Computed values

PBEsol+DMFT at 600 K with no U on the anions, paramagnetic run on nickel(III) fluoride in No. 149, double counting: following, kelvin: 600 finished: DMFT-calculated electronic gap of the paramagnet = 1.3 eV, maximum persistent local magnetic moment along one axis in the paramagnetic state (DMFT) = 1.8 μ_B, largest instantaneous local magnetic moment along one axis from DMFT = 1.84 μ_B
PBEsol+DMFT at 600 K, paramagnetic run on KCu3NiO6 in No. 166, double counting: following, kelvin: 600 finished: DMFT-calculated electronic gap of the paramagnet = 0.0 eV, effective mass enhancement from dynamical mean-field theory = 2.4, electronic specific heat coefficient γ per formula unit from dynamical mean-field theory = 61.5 mJ/(mol K²), maximum persistent local magnetic moment along one axis in the paramagnetic state (DMFT) = 0.5 μ_B, largest instantaneous local magnetic moment along one axis from DMFT = 0.89 μ_B
PBEsol+DMFT at 600 K with J = 0.45 eV, paramagnetic run on Li3CaMnN3 in R-3, j: 0.45, double counting: following, kelvin: 600 finished: DMFT-calculated electronic gap of the paramagnet = 0.0 eV, maximum persistent local magnetic moment along one axis in the paramagnetic state (DMFT) = 0.9 μ_B, largest instantaneous local magnetic moment along one axis from DMFT = 1.92 μ_B; vs experimental value: Li3CaMnN3 (R-3): band gap = 1.19 eV (powder, diffuse reflectance)
PBEsol+DMFT at 600 K with a fixed double counting, paramagnetic run on Mn3Co6Sn2As in No. 139, double counting: fixed, kelvin: 600 finished: DMFT-calculated electronic gap of the paramagnet = 0.0 eV, maximum persistent local magnetic moment along one axis in the paramagnetic state (DMFT) = 3.5 μ_B, largest instantaneous local magnetic moment along one axis from DMFT = 3.69 μ_B
PBEsol+DMFT at 600 K, paramagnetic run on La2Ag2O5 in No. 55, double counting: following, kelvin: 600 finished: DMFT-calculated electronic gap of the paramagnet = 0.0 eV, effective mass enhancement from dynamical mean-field theory = 1.13, electronic specific heat coefficient γ per formula unit from dynamical mean-field theory = 7.1 mJ/(mol K²), maximum persistent local magnetic moment along one axis in the paramagnetic state (DMFT) = 0.09 μ_B, largest instantaneous local magnetic moment along one axis from DMFT = 0.65 μ_B
PBEsol+DMFT at 600 K with U = 5.7 eV, paramagnetic run on O3-type potassium chromite, u: 5.7, double counting: following, kelvin: 600 finished: DMFT-calculated electronic gap of the paramagnet = 2.8 eV, maximum persistent local magnetic moment along one axis in the paramagnetic state (DMFT) = 2.9 μ_B, largest instantaneous local magnetic moment along one axis from DMFT = 3.08 μ_B
PBEsol+DMFT at 600 K, paramagnetic run on CaLa3Ni4O12 in No. 204, double counting: following, kelvin: 600 finished: DMFT-calculated electronic gap of the paramagnet = 0.0 eV, effective mass enhancement from dynamical mean-field theory = 2.0, electronic specific heat coefficient γ per formula unit from dynamical mean-field theory = 31.1 mJ/(mol K²), maximum persistent local magnetic moment along one axis in the paramagnetic state (DMFT) = 0.4 μ_B, largest instantaneous local magnetic moment along one axis from DMFT = 1.28 μ_B
PBEsol+DMFT at 600 K with a fixed double counting, paramagnetic run on Ti4Mn6NiSi in P-3m1, double counting: fixed, kelvin: 600 finished: DMFT-calculated electronic gap of the paramagnet = 0.0 eV, effective mass enhancement from dynamical mean-field theory = 2.2, electronic specific heat coefficient γ per formula unit from dynamical mean-field theory = 57.3 mJ/(mol K²), maximum persistent local magnetic moment along one axis in the paramagnetic state (DMFT) = 1.4 μ_B, largest instantaneous local magnetic moment along one axis from DMFT = 2.47 μ_B
PBEsol+DMFT at 600 K with a fixed double counting, paramagnetic run on Y6Co6Ni16Sn in No. 225, double counting: fixed, kelvin: 600 finished: DMFT-calculated electronic gap of the paramagnet = 0.0 eV, effective mass enhancement from dynamical mean-field theory = 1.9, electronic specific heat coefficient γ per formula unit from dynamical mean-field theory = 117.1 mJ/(mol K²), maximum persistent local magnetic moment along one axis in the paramagnetic state (DMFT) = 0.9 μ_B, largest instantaneous local magnetic moment along one axis from DMFT = 1.60 μ_B
PBEsol+DMFT at 600 K, paramagnetic run on NaRuO3 in No. 52, double counting: following, kelvin: 600 finished: DMFT-calculated electronic gap of the paramagnet = 0.0 eV, effective mass enhancement from dynamical mean-field theory = 1.4, electronic specific heat coefficient γ per formula unit from dynamical mean-field theory = 5.4 mJ/(mol K²), maximum persistent local magnetic moment along one axis in the paramagnetic state (DMFT) = 0.5 μ_B, largest instantaneous local magnetic moment along one axis from DMFT = 1.78 μ_B
PBEsol+DMFT at 600 K with a fixed double counting, paramagnetic run on Mn3Sb2As in No. 63, double counting: fixed, kelvin: 600 finished: DMFT-calculated electronic gap of the paramagnet = 0.0 eV, maximum persistent local magnetic moment along one axis in the paramagnetic state (DMFT) = 3.4 μ_B, largest instantaneous local magnetic moment along one axis from DMFT = 3.56 μ_B
PBEsol+DMFT at 600 K with a fixed double counting, paramagnetic run on FePd2Se2 in No. 72, double counting: fixed, kelvin: 600 finished: DMFT-calculated electronic gap of the paramagnet = 0.0 eV, effective mass enhancement from dynamical mean-field theory = 2.6, electronic specific heat coefficient γ per formula unit from dynamical mean-field theory = 18.7 mJ/(mol K²), maximum persistent local magnetic moment along one axis in the paramagnetic state (DMFT) = 1.3 μ_B, largest instantaneous local magnetic moment along one axis from DMFT = 2.23 μ_B